Computed values

[PBEsol] tetragonal intermetallic RhPtIr2 (P4/mmm, tetragonal): density = 19.57 g/cm³, mean distance to the nearest neighbour = 2.635 Å, lattice constant a = 3.302 Å, lattice constant c = 5.309 Å, mean distance from the Ir site to its 14 nearest neighbours = 2.858 Å
[revPBE] trigonal SbCuS2 (P3m1, trigonal): hole mass (harmonic mean over directions) = 0.658 m_e
[GW (G0W0@PBE)] tetragonal magnesium mercury sulfide (MgHgS2) (P-4m2, tetragonal), +2% (001) biaxial strain: theoretical band gap = 1.96 eV
[AM05] hcp Mg (P6_3/mmc, hexagonal): density of states within about 0.2 eV of the Fermi level = 0.426 states/eV per atom, Drude plasma energy (mean over directions) = 7.643 eV, Drude plasma energy (in the basal plane) = 7.450 eV, Drude plasma energy (along c) = 8.015 eV, resistivity times mean free path, ρλ (mean over directions) = 9.448 10⁻¹⁶ Ω m², resistivity times mean free path, ρλ (in the basal plane) = 9.803 10⁻¹⁶ Ω m²
[PBEsol] trigonal scandium aluminum arsenide (ScAlAs2) (P3m1, trigonal): mean electron effective mass = 0.71 m_e
[LAK] cubic Nb (Im-3m, cubic): volume = 19.0 Å³/atom; vs measured: volume = 18.56 Å³/atom (diffraction)
[LDA (VWN)] zinc blende ZnSe (F-43m, cubic), +1% (001) biaxial strain: theoretical smallest direct gap = 1.029 eV; vs measured: unstrained ZnSe (cubic, F-43m): band gap = 2.67 eV (300 K)
[GFN1-xTB (tight binding)] zinc-blende GaP (F-43m), +1.6% biaxial strain in the (001) plane: volume = 22.9 Å³/atom; vs measured: unstrained GaP (F-43m): volume = 20.24 Å³/atom (diffraction)
[PBEsol] tetragonal titanium niobium carbide (TiNbC2) (P4/mmm, tetragonal): density = 6.517 g/cm³, mean distance to the nearest neighbour = 2.185 Å, mean distance from Ti to its 6 nearest neighbours = 2.190 Å, mean distance from Nb to its 6 nearest neighbours = 2.190 Å
[MEAM (force field)] γ-TiAl, +2% strain along [110], no Poisson relaxation: energy relative to the unstrained cell = 3.618 meV/atom, uniaxial stress, positive in tension = 3.446 GPa
[PET-OMAD-S (machine-learned potential)] CsCl-type YAg: shear modulus (Hill average) = 27.64 GPa, Young's modulus (Hill average) = 72.99 GPa, elastic constant C11 = 92.87 GPa, elastic constant C12 = 55.18 GPa, elastic constant C44 = 35.73 GPa, Poisson's ratio (Hill average) = 0.320; vs measured: C11 = 102.4 GPa (300 K, experiment quoted from Morris et al. 2004), C12 = 54 GPa (300 K, experiment quoted from Morris et al. 2004), C44 = 37.2 GPa (300 K, experiment quoted from Morris et al. 2004)
[LDA] B2 RhAl (Pm-3m), -0.5% uniaxial strain along [111]: density of states within about 0.2 eV of the Fermi level = 0.250 states/eV per atom, mean Fermi velocity = 5.385 10⁵ m/s, Drude plasma energy (mean over directions) = 4.996 eV, Drude plasma energy (in the basal plane) = 5.007 eV, Drude plasma energy (along c) = 4.973 eV, resistivity times mean free path, ρλ (mean over directions) = 16.68 10⁻¹⁶ Ω m²
[MACE-MPA-0 (machine-learned potential)] hexagonal tantalum niobium nitride (TaNbN2) (P-6m2, hexagonal): shear modulus (Hill average) = 174.5 GPa, Young's modulus (Hill average) = 457.5 GPa, elastic constant C11 = 672.0 GPa, elastic constant C12 = 279.0 GPa, elastic constant C13 = 233.7 GPa, elastic constant C33 = 801.4 GPa
[LDA] trigonal Ga2NP (P3m1, trigonal): volume = 15.5 Å³/atom
[PET-OMAD-S (machine-learned potential)] rhombohedral tantalum molybdenum boride (Ta2MoB6) (R-3m, rhombohedral): elastic Debye temperature = 641.5 K
[PBEsol] monoclinic intermetallic AgAl5 (P2/m, monoclinic): density of states within about 0.2 eV of the Fermi level = 0.361 states/eV per atom, Drude plasma energy (mean over directions) = 8.853 eV, resistivity times mean free path, ρλ (mean over directions) = 7.679 10⁻¹⁶ Ω m²
[PBEsol] Cd2HgSSe2 (I-4m2): bulk modulus = 55 GPa
[MACE-MPA-0 (machine-learned potential)] orthorhombic Pd2GeSi (Pmm2, orthorhombic): lowest optical phonon at the zone centre (negative if imaginary) = 88.86 cm⁻¹
[rev-vdW-DF2] orthorhombic Si2GeSn (Pmm2, orthorhombic), +1.5% (001) biaxial strain: volume = 25.3 Å³/atom
[GW (G0W0@PBE)] cubic K3Sb: theoretical band gap = 1.44 eV; vs measured: band gap = 1.4 eV (cubic, p-type)
[r2SCAN] cubic NbC: density of states within about 0.4 eV of the Fermi level = 0.352 states/eV per atom, Drude plasma energy (mean over directions) = 7.670 eV, resistivity times mean free path, ρλ (mean over directions) = 7.146 10⁻¹⁶ Ω m²
[PBEsol] rhombohedral thallium yttrium sulfide (TlYS2) (R-3m, rhombohedral): volume = 25.0 Å³/atom
[PBEsol] cubic AlP3N4 (P-43m, cubic): formation energy = 0.47 eV/atom
[PET-MAD-S 1.6 (machine-learned potential)] tetragonal AlB2N2P (I-4m2, tetragonal), +2.4% (001) biaxial strain: volume = 9.7 Å³/atom
[PBEsol+D3] rock salt RbCl (Fm-3m, cubic): theoretical band gap = 5.00 eV; vs measured: band gap = 8.3 eV
[HSE06] w-BN: theoretical smallest direct gap = 9.966 eV; vs measured: BN (hexagonal (layered), P63/mmc): smallest direct gap = 6.42 eV (film, 300 K, photocurrent excitation spectroscopy)
[PET-MAD-S 1.6 (machine-learned potential)] W4Al2CN (P-3m1): bulk modulus = 226 GPa
[SevenNet-l3i5 (machine-learned potential)] tetragonal zirconium vanadium silicide (ZrVSi2) (P4/mmm, tetragonal): formation energy = -0.14 eV/atom
[LDA] tetragonal rubidium lithium iodide (RbLiI2) (P4/mmm, tetragonal) (remark: doubtful: it includes the strain energy of another functional's geometry): energy of mixing from RbI and LiI in the Fm-3m structure = 160.8 meV/atom
[PET-OMAD-S (machine-learned potential)] rock salt CsCl (Fm-3m, cubic): shear modulus (Hill average) = 6.56 GPa, Young's modulus (Hill average) = 17.12 GPa, elastic constant C11 = 33.12 GPa, elastic constant C12 = 5.31 GPa, elastic constant C44 = 3.76 GPa, highest zone-centre vibration of the computed cell = 104.3 cm⁻¹; vs measured: CsCl (cubic, Pm-3m): shear modulus = 10 GPa (polycrystal, 293 K), Young's modulus = 25 GPa (polycrystal, 293 K)
[revTPSS] tetragonal calcium palladium arsenide (CaPd2As2) (I4/mmm, tetragonal): density of states within about 0.2 eV of the Fermi level = 0.359 states/eV per atom
[r2SCAN] MnP-type NiSi: volume = 11.9 Å³/atom; vs measured: volume = 12.10 Å³/atom (diffraction)